Computed values

PBE gives Mn incorporated on the Cd sublattice in CdS in #119 (6.25% Mn-doped, under +2% (001) epitaxial strain) a net magnetic moment of the simulation cell (spin only) of 5 Bohr magnetons and a highest spin moment of any atom of 4.104 Bohr magnetons.

PBE gives Ge incorporated on the Al sublattice (next to 4 Ag and 8 Al) in AgAl3 in #12 (1 of 27 replaced) an a-axis lattice constant of 9.588 Å, a cell parameter along the b axis of 2.893 Å, a lattice parameter c of 4.955 Å, an average bond length at the dopant site (12 nearest neighbors) of 2.909 Å and a volume change per atom of 0.231 %.

When GeNi (Pnma) is measured, the volume is 13.40 Å³/atom (diffraction). r2SCAN predicts that MnP-type GeNi has a volume per atom of 13.3 Å³/atom.

PBE gives a (11-20)-oriented surface of CMoN2Nb2 in #187 (4.4 Å thick film) an average DOS within approximately ±0.2 eV of the Fermi level of 0.794 states/eV per atom.

r2SCAN predicts that a neutral missing N atom (site 1 of 2) in β-N4Si3 (28-atom supercell) has a net magnetic moment of the simulation cell (spin only) of 1 Bohr magnetons and a highest spin moment of any atom of 0.111 Bohr magnetons.

WC gives a (100)-oriented film of Mo2W3 (approx. thickness: 13 Å, orientation: {211} (parent cubic basis), substitution: Ta for outermost W) a calculated band gap of 0.00 eV.

PBEsol predicts that Rb substituting for Cs in Cs2CuF6 in Fm-3m (12.5% Rb) has a net magnetic moment of the simulation cell (spin only) of 4 Bohr magnetons and a highest spin moment of any atom of 0.464 Bohr magnetons.

r2SCAN+D3(BJ) predicts that Al incorporated on the Ge sublattice in GeO8SiSn2 in #3 (1 of 4 replaced) has a net magnetic moment of the simulation cell (spin only) of 1 Bohr magnetons and a highest spin moment of any atom of 0.104 Bohr magnetons.